We ran GGA-PBEsol on DyRuSi3 in I4mm and found that its largest spin moment on one atom is 4.735 μB.
We ran r²SCAN+SOC on hexagonal Gd₂O₂S and found that its largest spin moment on one atom is 6.691 μB and its largest orbital moment on one atom, in size is 0.008 μB. Measurements on it find an ordered moment of 6.78 μB (powder, for Gd, 1.8 K, magnetisation plateau above 12 T).